[vdW-DF-C09] orthorhombic NiSi2P3 (Imm2), +3% uniaxial strain along [001], other dimensions held: density of electronic states g(E) within roughly 0.2 eV on either side of the Fermi level = 0.224 states/eV per atom
[r2SCAN meta-GGA] monoclinic AgPd5 (C2/m), +2% biaxial strain in the (001) plane: lattice constant a = 4.931 Å, cell parameter along the b axis = 8.507 Å, lattice parameter c = 4.776 Å, mass density = 11.35 g/cm³, mean distance to the closest neighbouring atom = 2.759 Å, minimum first-shell distance around Pd = 2.758 Å
[DFT (PBEsol)] rhombohedral Al3Ga3InAs7 (R3m): volume = 23 Å³/atom
[r²SCAN+rVV10] tetragonal B2PAs (I-42d): volume = 13 Å³/atom
[DFT (PBEsol)] palmierite-type Ba3Nb2O8 (R-3m), -1% biaxial strain in the (0001) plane: volume = 17 Å³/atom; vs expt.: unstrained Ba3Nb2O8 (R-3m): volume 17.29 Å³/atom (diffraction)
[HISS] monoclinic C10F8 (P2_1/c), +0.8% uniaxial strain along [010]: calculated lowest direct bandgap = 4.274 eV
[SOGGA] orthorhombic Pt2Cr (Immm), on the lattice of NbPt2: net magnetic moment μ = 0.6 Bohr magnetons per atom
[PET-OMat-S (machine-learned potential)] ScCo3B2 (P6/mmm): volume = 10 Å³/atom; vs expt.: volume 10.27 Å³/atom (diffraction)
[N12] cubic TiCs2I6 (Fm-3m) (remark: doubtful): average ε_∞ = 4.999, static refractive index n(0) averaged over directions = 2.236
[DFT (PBEsol)] tetragonal InCoTiHf (P4mm), +1% uniaxial strain along [110]: average lateral strain = -0.446 %
[PET-OMat-S (machine-learned potential)] tetragonal AgMo4 (I4/m): compression modulus = 200 GPa
[LAK] tetragonal Ni3CoGe2 (P4mm), +1.6% biaxial strain in the (001) plane: density of electronic states g(E) within roughly 0.2 eV on either side of the Fermi level = 0.716 states/eV per atom, E(ε) − E(0) = 4.480 meV per atom, avg. in-plane stress (+ = tension) = 3.707 GPa
[rVV10] monoclinic C4H4N8 (P2_1/c), at 4 GPa (remark: doubtful): electron effective mass m* = 1.38 m_0
[r2SCAN meta-GGA] monoclinic Ag3NiPt2 (C2/m): density of electronic states g(E) within roughly 0.2 eV on either side of the Fermi level = 0.571 states/eV per atom
[r²SCAN+D3(BJ)+SOC] tetragonal Zn3Au5 (P4/mmm), at 10 GPa: density of electronic states g(E) within roughly 0.2 eV on either side of the Fermi level = 0.217 states/eV per atom
[DFT (PBEsol)] monoclinic PdNb2Ta8 (C2/m), +1.6% uniaxial strain along [010]: volume = 17 Å³/atom
[GAM] orthorhombic Al2In3N4As (Imm2): density of electronic states g(E) within roughly 0.2 eV on either side of the Fermi level = 0.085 states/eV per atom
[PET-MAD-S 1.6 (machine-learned potential)] tetragonal Ru2ScP2 (I4/mmm): shear modulus (VRH average) = 98.15 GPa, VRH-averaged elastic modulus E = 245.5 GPa, elastic constant C11 = 304.5 GPa, elastic constant C12 = 97.49 GPa, elastic constant C13 = 90.25 GPa, elastic constant C33 = 310.6 GPa
[HSE06 hybrid DFT] trigonal Hg3Cd3SSe5 (P3m1): ΔE_f = -0.5 eV atom⁻¹
[DFT (PBEsol)] rhombohedral NiCo3Ta2Si6 (R3m), at 6 GPa: density of electronic states g(E) within roughly 0.4 eV on either side of the Fermi level = 0.356 states/eV per atom
[DFT (PBEsol)] orthorhombic Nb2TaSiGe (Pmc2_1): volume = 16 Å³/atom
[r²SCAN+rVV10] monoclinic Ni2VSe6 (C2/m), on the lattice of VNi2Te6: net magnetic moment μ = 0.2 Bohr magnetons per atom
[MACE-MPA-0 (machine-learned potential)] orthorhombic ZnCo3Y4 (Pmm2), +1% biaxial strain in the (010) plane: E(ε) − E(0) = 0.775 meV per atom, avg. in-plane stress (+ = tension) = 0.596 GPa
[HSE06 hybrid DFT] NbAu2 (P6/mmm), -1.5% biaxial strain in the (11-20) plane: density of electronic states g(E) within roughly 0.2 eV on either side of the Fermi level = 0.203 states/eV per atom
[DFT (PBEsol)] 51R-SiC, +2.4% uniaxial strain along [0001]: E(ε) − E(0) = 9.585 meV per atom, longitudinal stress in uniaxial tension (+) or compression (−) = 12.27 GPa
[HSE06 hybrid DFT] monoclinic MgSiSe3 (C2/c): calculated VBM–CBM gap = 2.3 eV
[PET-OMat-S (machine-learned potential)] tetragonal AlCuTe2 (I-42d), -0.75% uniaxial strain along [001]: volume = 28 Å³/atom
[PET-OMAD-S (machine-learned potential)] monoclinic Al2In3PSb4 (C2): volume = 30 Å³/atom
[r²SCAN+D3(BJ)] C2H9N4Te4P (Cc): electron effective mass m* = 1.08 m_0
[DFT (PBEsol)] rhombohedral Ag3Co4 (R-3m): volume = 13 Å³/atom
[DFT (PBEsol)] MoCo2Ti (P4/mmm), at 10 GPa: density of electronic states g(E) within roughly 0.2 eV on either side of the Fermi level = 1.111 states/eV per atom, Fermi velocity averaged over the Fermi surface = 3.609 10⁵ m/s, enthalpy relative to the I4/mmm phase = 8.93 meV per atom
[DFT (PBEsol)] stishovite (SiO2) (P42/mnm): volume = 8 Å³/atom; vs expt.: volume 7.77 Å³/atom (diffraction)